First-principles data

Task: estimate the optB88-vdW result for full-Heusler Mn$_2$VAl.
Answer: Mn spin moment 1.35 Bohr magnetons and V spin moment 0.70 Bohr magnetons
In the lab, it shows an ordered moment of 1.5 μB (for Mn, give or take 0.3, by neutron diffraction) and an ordered moment of 0.9 μB (for V, by neutron diffraction).

Task: estimate the HSEsol result for spinel FeV$_2$O$_4$.
Answer: calculated minimum direct band gap 1.87 eV

Q: What does PBE give for rock-salt RbCl (Fm-3m)?
A: The calculated E$_g$ is 4.83 eV.
Measurements on it find a band gap of 8.5 eV.

Q: What does r²SCAN-L give for C49 zirconium disilicide?
A: The ΔH$_f$ is -0.58 eV per atom.
Experiment gives ZrSi2 (Cmcm) a formation enthalpy of -159 kJ/mol (C49, 298 K).